Volume: calculated and measured

tetragonal LiMnO2
- calculated, r²SCAN: 9.16 Å³/atom
- calculated, HSE06: 9.2 Å³/atom
- calculated, r2SCANh: 9.11 Å³/atom
- measured: 9.22 Å³/atom (diffraction)

ZrHg (P4/mmm)
- calculated, mBEEF: 20.89 Å³/atom
- calculated, r²SCAN: 21.35 Å³/atom
- calculated, PBEsol: 20.57 Å³/atom
- measured: 20.65 Å³/atom (diffraction)

RbSb (P212121)
- calculated, r²SCAN: 43.43 Å³/atom
- calculated, PBE0: 43.68 Å³/atom
- calculated, PBE: 44.93 Å³/atom
- measured: 42.17 Å³/atom (diffraction)

CsMnBr3 (P63/mmc)
- calculated, r²SCAN: 33.13 Å³/atom
- calculated, PBEsol: 31.07 Å³/atom
- calculated, HSE06: 34.6 Å³/atom
- measured: 32.76 Å³/atom (diffraction)

NaSbF6 (Fm-3m)
- calculated, PBEsol: 18.4 Å³/atom
- calculated, r²SCAN: 17.97 Å³/atom
- calculated, PBE: 19.26 Å³/atom
- measured: 17.13 Å³/atom (diffraction)

MnFeAs (P-62m)
- calculated, PET-OMat-S (machine-learned potential): 13.12 Å³/atom
- calculated, r²SCAN: 14.15 Å³/atom
- calculated, PBEsol: 12.46 Å³/atom
- measured: 13.38 Å³/atom (diffraction)

Sr2Cu2CoO2Se2 (I4/mmm)
- calculated, SevenNet-l3i5 (machine-learned potential): 17.08 Å³/atom
- calculated, PBEsol: 16 Å³/atom
- calculated, r²SCAN: 16.76 Å³/atom
- measured: 16.72 Å³/atom (298 K, diffraction)

(NH3OH)2TiF6·2H2O (P21/c)
- calculated, r2SCAN+U+rVV10: 8.26 Å³/atom
- measured: 8.71 Å³/atom (diffraction)